DFT results

- TlNiSb2 (space group #115): vdW-DF-cx (remark: without LO-TO splitting) highest phonon wavenumber at q = 0 (without LO–TO splitting) 270 1/cm
- Na2AuP (space group Cmcm), +1% uniaxial strain along [001], other dimensions held: PET-MAD-S 1.6 (machine-learned potential) (remark: without LO-TO splitting) highest phonon wavenumber at q = 0 (without LO–TO splitting) 341 1/cm
- ReO3-type tungstia: r²SCAN (remark: without LO-TO splitting) highest phonon wavenumber at q = 0 (without LO–TO splitting) 588 1/cm
- PbSrHfSnO6 (space group Pmmm), at 3 GPa: PBE (remark: without LO-TO splitting) highest phonon wavenumber at q = 0 (without LO–TO splitting) 800 1/cm
- O5 Sb1 Ta1 (space group I4mm, no. 107): PBE (remark: without LO-TO splitting) highest phonon wavenumber at q = 0 (without LO–TO splitting) 944 1/cm
- NaGe<sub>3</sub> (sodium germanide) (space group Pm-3m, no. 221): PBEsol (remark: without LO-TO splitting) highest phonon wavenumber at q = 0 (without LO–TO splitting) 230 1/cm
- YSc<sub>2</sub>InN<sub>4</sub> (yttrium scandium indium nitride) (space group R-3m, no. 166), -3.6% uniaxial strain along [0001], other dimensions held: PBEsol (remark: without LO-TO splitting) highest phonon wavenumber at q = 0 (without LO–TO splitting) 629 1/cm
- LaTaO4 (space group P-4m2): PBE (remark: without LO-TO splitting) highest phonon wavenumber at q = 0 (without LO–TO splitting) 626 1/cm [measured: LaTaO4 (P21/c): highest zone-centre phonon = 832 cm⁻¹ (polycrystal, 97.5% dense, infrared reflectivity fit)]
- iron monoselenide (space group P4/nmm, no. 129), -1.5% uniaxial strain along [110]: optB88-vdW (remark: doubtful; without LO-TO splitting) highest phonon wavenumber at q = 0 (without LO–TO splitting) 355 1/cm
- IrSi<sub>2</sub> (iridium silicide) (space group Fm-3m, no. 225), +2.4% uniaxial strain along [001]: PBEsol (remark: without LO-TO splitting) highest phonon wavenumber at q = 0 (without LO–TO splitting) 320 1/cm
- NbMo<sub>3</sub>N<sub>4</sub> (niobium molybdenum nitride) (space group C2/m, no. 12): PET-MAD-S 1.6 (machine-learned potential) (remark: without LO-TO splitting) highest phonon wavenumber at q = 0 (without LO–TO splitting) 560 1/cm
- NaCl-type lanthanum monoantimonide: vdW-DF2 (remark: without LO-TO splitting) highest phonon wavenumber at q = 0 (without LO–TO splitting) 104 1/cm